{"compound": "SrLaNi₂N₂", "space_group": "#115", "method": "r2SCAN", "lowest zone-center optical phonon frequency (negative if imaginary) [cm^-1]": 101.8}
{"compound": "Au₂TeS", "space_group": "#36", "method": "r2SCAN", "remark": "doubtful: it relaxed to a cell whose proportions differ from the given one's by over 8%; without LO-TO splitting", "highest optical phonon frequency at Γ [cm^-1]": 282}
{"compound": "Al₄PAs₂Sb", "space_group": "#82", "method": "PBEsol", "remark": "doubtful", "me* [m_0]": 0.28}
{"compound": "SiGe₂S₆", "space_group": "#43", "method": "LDA", "computed minimum direct energy gap [eV]": 2.135}
{"compound": "LaAgZnGa₂", "space_group": "#119", "method": "OFR2", "D(E) averaged from about 0.2 eV below to about 0.2 eV above EF [states/eV per atom]": 0.377}
{"compound": "SrCaAg₂", "space_group": "#38", "method": "PET-OMat-S (machine-learned potential)", "remark": "without LO-TO splitting", "highest optical phonon frequency at Γ [cm^-1]": 152}
{"compound": "alpha-PtO2", "space_group": "P-3m1", "method": "r2SCAN+rVV10", "volume [Å³/atom]": 11.4}
{"compound": "ZrW", "space_group": "#227", "method": "RPA@r2SCAN", "formation energy [eV/atom]": 0.19}
{"compound": "AuInSn", "space_group": "#46", "method": "PET-OMat-S (machine-learned potential)", "remark": "without LO-TO splitting", "highest optical phonon frequency at Γ [cm^-1]": 129}
{"compound": "W₂IrNi", "space_group": "#25", "method": "SevenNet-l3i5 (machine-learned potential)", "bulk modulus B0 [GPa]": 287}
{"compound": "GaAl₂N₃", "space_group": "#44", "system": "at 20 GPa", "method": "DD-PBE0", "computed energy band gap [eV]": 5.14, "measured": "GaAl2N3 (alloy, P63mc): band gap 4.87 eV (film, optical transmittance and reflectance)"}
{"compound": "Mg₄SSe₃", "space_group": "#38", "method": "PBEsol", "largest normal-mode wavenumber at the simulation cell's Brillouin-zone center [cm^-1]": 322.5}